Within DFT (PBEsol), anti-ThCr2Si2-type Er2BiO2 is found to have a volume of 19.9 Å³/atom.
AuAgIn2 (Pm, monoclinic) was studied in DFT (PBEsol) (remark: doubtful: it relaxed to a cell whose proportions differ from the given one's by over 8%), where its frequency of the lowest Γ-point optical mode (negative values denote imaginary frequencies) equals 47.29 1/cm.
VSe2 (vanadium diselenide) (R3m, rhombohedral) (under an applied pressure of 4 GPa) was studied in PBEsol+SOC, where its average DOS within approximately ±0.2 eV of the Fermi level equals 0.578 states/eV per atom, its largest on-site spin moment equals 0.710 μ_B and its maximum magnitude of the site-projected orbital moment equals 0.003 μ_B.
fluorite-type nickel disilicide ([110]–[001] shear strain: +6.75%) was studied in DFT-LDA, where its average DOS within approximately ±0.2 eV of the Fermi level equals 0.315 states/eV per atom, its ⟨vF⟩ equals 6.326 10⁵ m/s, its total energy per atom referenced to zero strain equals 14.92 meV/atom and its shear component of the stress tensor equals 5.386 GPa.
CaAl2Ga2O7 (P-1, triclinic) was studied in r2SCAN+D3(BJ)-ATM (remark: doubtful), where its directional harmonic mean hole mass ⟨1/mh*⟩⁻¹ equals 1.801 m_e.
CuAuV2O6 (R3, rhombohedral) was studied in r2SCAN meta-GGA (remark: doubtful: it relaxed to a cell whose proportions differ from the given one's by over 8%), where its volume equals 11.0 Å³/atom.
Within r2SCAN meta-GGA, ordered Ga0.625Al0.375Sb (P3m1, trigonal) (remark: without LO-TO splitting) is found to have a highest optical phonon frequency at Γ of 330 1/cm.
Within QSGW, MgGeO3 (P21/m) is found to have a calculated band gap of 7.53 eV. When MgGeO3 (Pbca) is measured, the optical gap is 5.68 eV (polycrystal, 295 K, diffuse reflectance).
Within HSE06 hybrid DFT, La2NiP2 (I4/mmm, tetragonal) is found to have a volume of 24.9 Å³/atom.
Within r2SCAN meta-GGA, ordered Ga0.25Al0.75N (Amm2, orthorhombic) (+1% axial strain in the [100] direction) is found to have a largest Ga–ligand distance in the first coordination shell of 1.950 angstrom and an avg. transverse strain εT of -0.242 %.
YSnAs2 (P4/mmm) was studied in DFT-LDA, where its calculated band gap equals 0.00 eV.
Within vdW-DF-cx, Ti2PtAl3 (P3m1) is found to have an average DOS within approximately ±0.2 eV of the Fermi level of 0.621 states/eV per atom.